Simulation summary

CdZn6Se7 (space group R3m), +0.75% biaxial strain in the (0001) plane by GGA-PBEsol => effective mass of electrons 0.08 m_0
SrLiP (space group P63/mmc), on the lattice of SrLiAs by MACE-MPA-0 (machine-learned potential) => isotropic shear modulus μ (Hill approximation) 26.51 GPa, Hill-averaged Young's modulus 64.19 GPa, single-crystal elastic constant C11 80.37 GPa, single-crystal elastic constant C12 23.80 GPa, single-crystal elastic constant C13 17.98 GPa, single-crystal elastic constant C33 57.90 GPa
Pb3HgSSe3 (space group Cm) by DFT-LDA (remark: doubtful: it includes the strain energy of another functional's geometry) => heat of formation -0.4 eV per atom
HgB<sub>2</sub>C<sub>8</sub>N<sub>8</sub> (space group P-3m1, No. 164), under 0.5 GPa pressure by DFT-LDA => calculated bandgap energy 4.5 eV
OsTlBr<sub>6</sub> (space group R-3m, No. 166) by evGW@r2SCAN => calculated bandgap energy 2.0 eV
ZrPo (space group P63/mmc), +1.5% uniaxial strain along [1-100], other dimensions held by DFT-LDA => mean density of states in a window of roughly ±0.2 eV centred on E<sub>F</sub> 0.404 states/eV per atom
TaMn4Au (space group F-43m) by HSE06 hybrid DFT => net magnetization 2.3 μB/atom
PtS<sub>2</sub> (space group R-3m, No. 166), under 8 GPa pressure by rev-vdW-DF2 => cell volume per atom 19 A^3/atom; vs observed: PtS2 (P-3m1) at ambient pressure: volume 18.26 Å³/atom (diffraction)
SnTa<sub>2</sub>Se<sub>4</sub> (space group C2/m, No. 12) by r2SCAN meta-GGA (remark: doubtful: it includes the strain energy of another functional's geometry) => heat of formation -0.7 eV per atom
spinel ZnGa<sub>2</sub>O<sub>4</sub> by GGA-PBEsol => heat of formation -1.9 eV per atom
W<sub>2</sub>Mo<sub>4</sub>AlGa (space group P-1, No. 2), P-1 atomic arrangement by N12 => mean density of states in a window of roughly ±0.4 eV centred on E<sub>F</sub> 0.454 states/eV per atom
RaPtCl<sub>6</sub> (space group R-3m, No. 166), (0001) in-plane biaxial strain of +0.75% by PET-MAD-S 1.6 (machine-learned potential) => cell volume per atom 28 A^3/atom
Zr<sub>3</sub>S<sub>2</sub>Te<sub>2</sub>Se<sub>2</sub> (space group P1, No. 1), P1 ordering, 60% unlike pairs by MACE-MPA-0 (machine-learned potential) (remark: doubtful: it includes the strain energy of another functional's geometry) => energy per atom referenced to the P1-ordered phase with 67% unlike pairs 0.190 meV/atom
GeCoSi (space group Pnma, No. 62) by r2SCAN meta-GGA => D<sub>calc</sub> 6.608 g/cc, average nearest-neighbour interatomic distance 2.334 Å, cell parameter a 5.722 Å, unit-cell edge length b 4.292 Å, lattice constant c 6.534 Å, average of the 10 shortest interatomic distances from the Co site 2.569 Å
B<sub>2</sub>NSb (space group R3m, No. 160) by rSCAN => mean density of states in a window of roughly ±0.2 eV centred on E<sub>F</sub> 0.129 states/eV per atom
LaIr<sub>2</sub> (space group Fd-3m, No. 227) by PBEsol+D3(BJ) => calculated bandgap energy 0.0 eV; vs observed: band gap 0 eV (a metal, no gap)